{"compound": "(100)-oriented PbSnOF₂ surface", "space_group": "Pmmn", "system": "11.9 Å slab", "method": "PBE+D3", "remark": "doubtful: it includes the strain energy of another functional's geometry", "surface energy γ [J m⁻²]": 0.41}
{"compound": "BaSrHgBi₂", "space_group": "Ima2", "method": "GGA-PBEsol", "formation energy per atom [eV/atom]": -0.73}
{"compound": "AlGa₂F₉", "space_group": "P3̄m1", "method": "GGA-PBEsol", "static k value": 5.9}
{"compound": "rutile tungsten dioxide", "space_group": "P4₂/mnm", "method": "GGA-PBE", "formation energy per atom [eV/atom]": -1.85, "measured": "WO2 (P21/c): formation enthalpy = -2.038 eV/atom"}
{"compound": "ordered Sn₀.₀₆₂₅Si₀.₄₃₇₅Ge₀.₅", "space_group": "I4̄m2", "method": "r2SCAN meta-GGA", "calculated widest band gap in the vicinity of the Fermi level [eV]": 0.664, "calculated electronic gap between occupied and empty levels [eV]": 0.664}
{"compound": "CoSbO₄", "space_group": "I4̄m2", "method": "GGA-PBE", "unit-cell edge length a [angstrom]": 3.919, "c-axis lattice parameter [angstrom]": 9.340, "crystal density [g/cm^3]": 5.663, "mean distance to the closest neighbouring atom [angstrom]": 1.944, "shortest interatomic distance [angstrom]": 1.896}
{"compound": "(112̄0)-oriented ordered In₀.₂Al₀.₈Sb surface", "space_group": "R3m", "system": "4.5 Å slab", "method": "GGA-PBE", "surface energy γ [J m⁻²]": 0.40}
{"compound": "3R-MoS2", "space_group": "R3m", "system": "sheet, 3 layers", "method": "HSE06@PBE", "remark": "doubtful", "ionisation energy [eV]": 5.49, "measured": "MoS2 (2H monolayer, P63/mmc): ionisation energy = 6.02 eV (monolayer, UPS)"}